Computed values

Within r2SCAN+rVV10, C$_{10}$H$_6$O$_6$ (C2/c, monoclinic) (at 3 GPa) is found to have a computed energy band gap of 2.29 eV.

the molybdenum oxide Mo$_{17}$O$_{47}$ (P2/m, monoclinic) was studied in hybrid DFT (HSE06), where its computed energy band gap equals 0.00 eV.

Within r2SCAN+rVV10, the Mo-Ru-Ni compound MoRu$_3$Ni$_2$ (Amm2, orthorhombic) is found to have a computed energy band gap of 0.00 eV.

HfCs$_2$Br$_5$I (I4mm, tetragonal) ((110) biaxial strain, ε = -1%) was studied in hybrid DFT (HSE06), where its computed energy band gap equals 3.82 eV.

Within PBEsol+DMFT, the hafnium titanium nitride Hf$_3$TiN$_2$ (Amm2, orthorhombic) ((001) biaxial strain, ε = +0.5%) is found to have a computed energy band gap of 0.00 eV.

PbCdSnSe3 (P3m1) was studied in hybrid DFT (HSE06), where its computed energy band gap equals 0.61 eV.

Within GW (G0W0 from r2SCAN), CsBi2NbSe6 (C2/m) is found to have a computed energy band gap of 1.28 eV.

Within DFT (r2SCAN), Al$_2$NP (Pmn2$_1$, orthorhombic) is found to have a computed energy band gap of 0.69 eV.

IrSi (iridium monosilicide) (P2$_1$/c, monoclinic) ((001) biaxial strain, ε = -1.2%) was studied in DFT (PBEsol), where its computed energy band gap equals 0.00 eV.

BaSeI (Immm, orthorhombic) (same cell size and shape as BaSeBr) was studied in TASK, where its computed energy band gap equals 2.68 eV.

Within AM05, the cobalt platinum palladium silicide CoPtPd$_2$Si$_5$ (P3m1, trigonal) (under uniaxial strain of +3% in the [0001] direction, other dimensions fixed) is found to have a computed energy band gap of 0.00 eV.

PbOsF6 (R-3) was studied in hybrid DFT (HSE06) (remark: doubtful), where its computed energy band gap equals 1.99 eV.

Within PBEsol0, InGaAl3P5 (R3m, no. 160) is found to have a computed energy band gap of 2.42 eV.

Ba2Li6In (P-3m1) was studied in DFT-LDA, where its computed energy band gap equals 0.00 eV.

Hf3TaBi2As2 (P3m1) was studied in DFT (PBEsol), where its computed energy band gap equals 0.00 eV.

Within HSEsol, the titanium chromium tantalum carbide TiCr$_2$TaC$_2$ (P6$_3$/mmc, hexagonal) is found to have a computed energy band gap of 0.00 eV.

Within r2SCAN+rVV10, Ge$_2$Te$_3$ (P$\bar{3}$1m, trigonal) is found to have a computed energy band gap of 0.00 eV.

CO$_2$ (carbon dioxide) (Pbcn, orthorhombic) was studied in rVV10, where its computed energy band gap equals 6.25 eV.

Within vdW-DF2, C$_{10}$O$_{10}$Re$_2$ (C2/c, monoclinic) is found to have a computed energy band gap of 2.79 eV.

Within M08-SO, InGaPAs (Pmm2) (+0.8% biaxial strain in the (001) plane) is found to have a computed energy band gap of 2.65 eV.

Within optB88-vdW, TiHfAsSb (P6$_3$mc, hexagonal) is found to have a computed energy band gap of 0.00 eV.

Within AM05, Al$_6$P$_2$AsSb$_3$ (P3m1, trigonal) is found to have a computed energy band gap of 0.22 eV.

Within DSH, scheelite lutetium orthovanadate is found to have a computed energy band gap of 5.22 eV. In experiments on LuVO4 (I41/amd), the band gap is 3.79 eV (normal-incidence reflectance maximum).

SnC (tin carbide) (P$\bar{6}$m2, hexagonal) was studied in TM, where its computed energy band gap equals 0.00 eV.